DFT results

* γ′-Ni3Al in Pm-3m, +1.6% uniaxial strain along [111]: AM05 (remark: doubtful: the run may have ended in a false, metastable or unconverged electronic or spin state) spin polarisation near the Fermi level -11.18 %, largest local magnetic moment (spin contribution) 0.093 Bohr magnetons; vs measured: unstrained Ni3Al (cubic Cu3Au type (L1_2), Pm-3m): ordered moment 0.075 μB (for Ni, magnetisation)
* NiAu in R-3m: r2SCAN spin polarisation near the Fermi level -72.73 %
* Mo3Fe in Pm-3n, same cell size and shape as V3Fe: r2SCAN spin polarisation near the Fermi level 14.17 %, VRH shear modulus G 181.3 GPa, aggregate Young's modulus Y (VRH) 484.7 GPa, second-order elastic constant C11 905.4 GPa, second-order elastic constant C12 288.3 GPa, second-order elastic constant C44 125.1 GPa
* paramelaconite (Cu4O3): r2SCAN spin polarisation near the Fermi level -4.00 %, largest local magnetic moment (spin contribution) 0.589 Bohr magnetons; vs measured: ordered moment 0.46 μB (single crystal, for Cu, single-crystal neutron diffraction)
* Hf5Fe4Ga in P4/mmm: HSE06 (remark: doubtful) spin polarisation near the Fermi level 38.75 %
* Ta2Mn4GeSi in P4/mmm: BEEF-vdW (remark: doubtful) spin polarisation near the Fermi level -63.12 %
* AlNiO3 in R3c: PBEsol (remark: doubtful: two programs disagree under PBEsol) spin polarisation near the Fermi level 75.05 %
* FeRu5Si4 in P4/mmm: r2SCAN+rVV10 (remark: not the ground state) spin polarisation near the Fermi level -5.36 %, largest local magnetic moment (spin contribution) 3.343 Bohr magnetons
* Ni2Cu4Al in R3m: OFR2 (remark: doubtful) spin polarisation near the Fermi level -26.73 %
* EuCu2Al3 in P6/mmm: PBEsol+U spin polarisation near the Fermi level 4.07 %, largest local magnetic moment (spin contribution) 6.679 Bohr magnetons
* FeCd2SeTe2 in C2/m: PBEsol spin polarisation near the Fermi level -0.48 %, largest local magnetic moment (spin contribution) 2.510 Bohr magnetons
* CeCu3B in Pm-3m, same cell size and shape as CeRh3B: r2SCAN spin polarisation near the Fermi level 86.49 %
* MnFe5CoGe in P2/m, +3% biaxial strain in the (100) plane, other dimensions held: PBEsol spin polarisation near the Fermi level -1.21 %, largest local magnetic moment (spin contribution) 2.457 Bohr magnetons, E_strain 27.66 meV/atom, mean in-plane stress σ_∥ (positive = tensile) 12.19 GPa
* Ru3CoAgAl4 in Fmm2, (001) biaxial strain, ε = +3.6%: HSE06 spin polarisation near the Fermi level -18.95 %, largest local magnetic moment (spin contribution) 2.372 Bohr magnetons
* Cs2KVBr6 in Fm-3m: PBEsol spin polarisation near the Fermi level 100 %, largest local magnetic moment (spin contribution) 1.865 Bohr magnetons
* TiAlV2Pd12 in I4/mmm: r2SCAN-L (remark: doubtful: the average over energy may be far from the value at the Fermi level itself, and can even change the other way) spin polarisation near the Fermi level 42.24 %
* Y2Co3RuGe4 in P-4m2: WC spin polarisation near the Fermi level 22.49 %, largest local magnetic moment (spin contribution) 0.437 Bohr magnetons
* HfZr2Mn3 in P-3m1, ferromagnetic configuration: PBEsol spin polarisation near the Fermi level -50.28 %, largest local magnetic moment (spin contribution) 0.917 Bohr magnetons
* UNi2P2 in I4/mmm, +2.25% uniaxial strain along [110]: rev-vdW-DF2 spin polarisation near the Fermi level 43.81 %, largest local magnetic moment (spin contribution) 1.545 Bohr magnetons
* V9O17 in P-1, under biaxial strain of +1.5% in the (001) plane, other dimensions fixed: r2SCAN-L spin polarisation near the Fermi level 98.51 %
* NdCuPb in P63/mmc: PBEsol (remark: not the ground state) spin polarisation near the Fermi level 79.95 %, largest local magnetic moment (spin contribution) 3.107 Bohr magnetons
* pyrochlore Y2V2O7, at 6 GPa: r2SCAN spin polarisation near the Fermi level 99.90 %, largest local magnetic moment (spin contribution) 1.007 Bohr magnetons
* Cu6CoNi in P-6m2: PBEsol (remark: doubtful) spin polarisation near the Fermi level -27.74 %
* CsIrF6 in R-3m, [0001] axis strained uniaxially by +0.75%: PBEsol spin polarisation near the Fermi level -100 %, largest local magnetic moment (spin contribution) 1.234 Bohr magnetons, E_strain -0.097 meV/atom, applied uniaxial stress (σ > 0 for tension) 0.199 GPa
* BaFe2SnO6 in P4/mmm: PBEsol spin polarisation near the Fermi level 7.18 %, largest local magnetic moment (spin contribution) 2.725 Bohr magnetons
* CuAgIrBr6 in R3, +2.4% biaxial strain in the (0001) plane, other dimensions held: rVV10 (remark: doubtful: the smearing may have much effect on the result) spin polarisation near the Fermi level -39.34 %, largest local magnetic moment (spin contribution) 0.292 Bohr magnetons
* YTi2Co3 in P4/mmm, same cell size and shape as YHf2Co3: PBEsol spin polarisation near the Fermi level -1.94 %, largest local magnetic moment (spin contribution) 0.764 Bohr magnetons, uniaxial magnetocrystalline anisotropy constant K_u (positive for easy axis) -0.309 MJ/m³
* Ni2Co3Ru5 in Amm2, Amm2 order with 60% unlike pairs: PBEsol spin polarisation near the Fermi level -11.20 %, largest local magnetic moment (spin contribution) 1.050 Bohr magnetons
* Fe5RhCu2 in I4/mmm: PBEsol (remark: doubtful) spin polarisation near the Fermi level -22.10 %
* Hf3FeIr2 in P4/mmm, (001) biaxial strain, ε = -2.4%: LDA spin polarisation near the Fermi level 13.13 %, largest local magnetic moment (spin contribution) 0.774 Bohr magnetons
* cubic ZrCuF6: MVS spin polarisation near the Fermi level -100 %, largest local magnetic moment (spin contribution) 0.842 Bohr magnetons
* CoNi5Cu4 in P4/mmm: SOGGA (remark: doubtful) spin polarisation near the Fermi level -33.12 %